First-principles data

mTASK gives dilead silicate (Pnma, #62) a theoretical minimum direct band gap of 5.077 eV.
PBEsol predicts that In2GaBN4 (I-42m) has a modulus of rigidity (Hill average) of 93.84 GPa, an isotropic Young's modulus in the Voigt–Reuss–Hill (VRH) scheme of 240.9 GPa, a C11 of 261.3 GPa, a C12 of 139.0 GPa and a C13 of 145.4 GPa.
r2SCAN predicts that ScHfCoZn (P4mm, #99) (spins alternating (100) planes) (remark: doubtful) has a highest spin moment of any atom of 1.239 Bohr magnetons.
r2SCAN predicts that CoNi2PdGe4 (Pm, #6) (on the lattice of CoPt2PdGe4) has a density of states N(E) averaged over approximately EF ± 0.2 eV of 0.382 states/eV per atom.
LDA predicts that Hf2Al2C3 (C2/m, #12) (remark: doubtful: it includes the strain energy of another functional's geometry) has an E_f of -0.42 eV/atom.
MACE-MPA-0 (machine-learned potential) predicts that CuFe3PtNi (Pm, #6) has a modulus of rigidity (Hill average) of 63.09 GPa, an isotropic Young's modulus in the Voigt–Reuss–Hill (VRH) scheme of 168.3 GPa, a Poisson's ratio νH in the Hill approximation of 0.334, a longitudinal acoustic velocity (polycrystalline average) of 4.885 km s⁻¹, a polycrystalline shear wave velocity of 2.438 km s⁻¹ and a Debye temperature from elastic wave velocities of 349.6 K.
HSE06 gives Tl2Te5 (C2/m) (remark: doubtful: it includes the strain energy of another functional's geometry) an E_f of -0.15 eV/atom.
r2SCAN gives Mg3Hg3Se4Te2 (P3m1, #156) a lowest zone-center optical phonon frequency (negative if imaginary) of 13.71 cm^-1.
HSE06 predicts that ordered PtSn0.5Ge0.5Se (P21, #4) (-4.5% biaxial strain in the (001) plane, other dimensions held) has a theoretical minimum direct band gap of 1.433 eV, a strain energy of 91.51 meV atom⁻¹ and a mean in-plane stress (negative in compression) of -18.56 GPa.
OFR2 predicts that orthorhombic iridium monosilicide has a volume of 14.1 Å³/atom. When it is measured, the volume is 13.99 Å³/atom (diffraction).
r2SCAN predicts that SrMgSn2Se4 (Cmmm, #65) has a theoretical energy gap of 0.00 eV.
rVV10 gives C5H7N11O6 (P-1, #2) (at 2 GPa) a theoretical minimum direct band gap of 1.555 eV.
HSE06 gives Y5FeAg4 (P4/mmm) a net magnetic moment μ of 0.30 μB per atom.
LDA gives NpMn2Si2 (I4/mmm, #139) a density of states N(E) averaged over approximately EF ± 0.2 eV of 2.077 states/eV per atom, a spin polarization near the Fermi level of 64.22 % and a highest spin moment of any atom of 3.211 Bohr magnetons.
HSE06+D3 predicts that C18H4F4N4O4 (P-1, #2) has a theoretical minimum direct band gap of 2.926 eV and a mh* (harmonic average over directions) of 6.077 m₀.
MACE-MPA-0 (machine-learned potential) gives ordered YAs0.5Sb0.5 (P3m1, #156) (at 3 GPa) a volume of 26.6 Å³/atom.
TM predicts that magnesium carbodiimide (R-3m, #166) has a volume of 10.7 Å³/atom.
HISS predicts that CoPt2Ni8 (C2/m, #12) (-0.5% biaxial strain in the (010) plane) has a net magnetic moment μ of 0.86 μB per atom.
PBEsol predicts that Mn5Fe2Pd7 (P4/mmm, #123) (remark: not the ground state) has a density of states N(E) averaged over approximately EF ± 0.4 eV of 0.695 states/eV per atom, a spin polarization near the Fermi level of -52.94 %, a C11 of 164.1 GPa, a C12 of 189.6 GPa, a C13 of 129.8 GPa and a C33 of 219.9 GPa.
SCAN gives yttrium hypocarbide electride (R-3m, #166) (-0.75% biaxial strain in the (10-10) plane) a density of states N(E) averaged over approximately EF ± 0.2 eV of 0.769 states/eV per atom and an average vF of 2.241 10⁵ m/s.
HSE06+BSE predicts that Rb2SnH5F (I4mm, #107) has a binding energy E_bind of the lowest momentum-direct exciton of 0.866 eV.
r2SCAN gives VCrP (P-62m, #189) (on the lattice of TiCrP) an average distance from each atom to its closest neighbor of 2.398 Å and a ⟨d⟩ from the V site to its 11 NNs of 2.651 Å.
r2SCAN gives ordered Ga0.875Al0.125P0.5As0.5 (R3m, #160) a volume of 21.5 Å³/atom.
HSE06 predicts that Ca6Bi2O (Fm-3m, #225) has a volume of 28.0 Å³/atom.